{"formula": "zirconium tin oxide (ZrSn₂O₄)", "sg": "C2/m, no. 12", "xc": "r2SCAN+rVV10", "bulk modulus [GPa]": 43}
{"formula": "celestine (strontium sulfate)", "expt.": "volume = 12.83 Å³/atom (diffraction), formation enthalpy = -1453.1 kJ/mol (298 K)", "xc": "the learned potential PET-MAD, at its own relaxed structure and not DFT's", "equilibrium volume predicted by a machine-learned interatomic potential [Å³/atom]": 12.55, "MLIP formation energy (MLIP-relaxed structures) [eV per atom]": -2.383, "ML-potential decomposition energy (negative if stable, all structures relaxed with the same potential) [meV per atom]": 49}
{"formula": "rhodium beryllium silicide (Rh₄₀Be₁₉Si₂₁)", "sg": "I4/m, no. 87", "xc": "r²SCAN", "occupied Rh d-band center [eV]": -4.12}
{"formula": "gadolinium indium oxide (GdIn₂O₄)", "sg": "P2₁/m, no. 11", "xc": "r²SCAN", "remark": "the magnetic order is undecided", "total magnetic moment per atom [μ_B/atom]": 0.00}